crystal, space group, case, functional, remark, result, experiment
Zn2GeSiN4, I-42m, -, TM, doubtful: it includes the strain energy of another functional's geometry, formation energy -0.49 eV/atom, -
K2PdF3Cl, "Amm2, orthorhombic", -, PBEsol, doubtful, hole mass (harmonic mean over directions) 1.705 m_e, -
ScCl2Br, C2/m, -, rVV10, -, formation energy -2.24 eV/atom, -
MgLuCu2, Fm-3m, -, PBEsol, -, formation energy -0.17 eV/atom, -
InAl3SbAs3, Pm, on the lattice of InGa3SbAs3, HSE06, -, calculated smallest direct gap 1.375 eV, -
Mg2Zn4Se3Te3, "P3m1, trigonal", using the Cd2Zn4Se3Te3 cell parameters, PBE0, -, calculated smallest direct gap 2.190 eV, -
Na2AgAuTe2, "P-6m2, hexagonal", -, r2SCAN, without LO-TO splitting, highest zone-center phonon frequency 167 cm-1, -
Co3Ag2Sn, "C2/m, monoclinic", -, r2SCAN, -, longitudinal speed of sound in a polycrystal 4.261 km/s; transverse speed of sound in a polycrystal 2.093 km/s; elastic Debye temperature 283.5 K, -
SrNbNO2, "I4cm, tetragonal", -, HISS, -, calculated band gap 3.50 eV, SrNbNO2 (phase not stated): band gap = 1.8 eV
Sc2HfNbGe2, "P-4m2, tetragonal", -, r2SCAN, -, volume 19.7 Å³/atom, -
MgHg2ZnTe4, I-42m, -, LDA, -, mean electron effective mass 0.04 m_e, -
In2GaAlSe4, "C2, monoclinic", under biaxial strain of +4.5% in the (001) plane, LDA, -, "energy relative to the unstrained cell 15.10 meV/atom; mean in-plane stress, positive in tension 1.715 GPa", -
MnPtF6, R-3, -, PET-OMat-S (machine-learned potential), -, volume 14.4 Å³/atom, volume = 13.30 Å³/atom (diffraction)
GeSb2Se4, "R-3m, rhombohedral", [0001] axis strained uniaxially by -2.25%, PBE0, -, calculated smallest direct gap 0.787 eV, -
Mg4GeS5, "I4, tetragonal", -, PET-OMAD-S (machine-learned potential), -, volume 17.8 Å³/atom, -
Mg3CdSe4, "P-43m, cubic", -, r2SCAN, -, volume 26.8 Å³/atom, -
CdSnS2, "C2/m, monoclinic", under biaxial strain of -1.2% in the (001) plane, GW (G0W0@r2SCAN), -, calculated band gap 0.34 eV, -
SrZn2AlSi, "Imm2, orthorhombic", -, optB86b-vdW, -, volume 19.6 Å³/atom, -
LaAgMgCd4, "P4/mmm, tetragonal", -, WC, -, calculated band gap 0.00 eV, -
Ba4Hf3O10, I4/mmm, -, r2SCAN+D3(BJ), -, volume 15.3 Å³/atom, -
Hf3ScTi4As4, I4mm, on the lattice of Hf3ScTi4P4, PBEsol, -, calculated band gap 0.00 eV, -
Zr2CuAs4, "P-4m2, tetragonal", under biaxial strain of -0.75% in the (001) plane, MACE-MPA-0 (machine-learned potential), -, volume 18.3 Å³/atom, -
CdZnSeTe, "Pmm2, orthorhombic", -, r2SCAN, -, calculated smallest direct gap 1.012 eV, -
chalcopyrite ZGP, -, under biaxial strain of +1% in the (110) plane, r2SCAN, -, strain normal to the (110) plane -0.492 %, -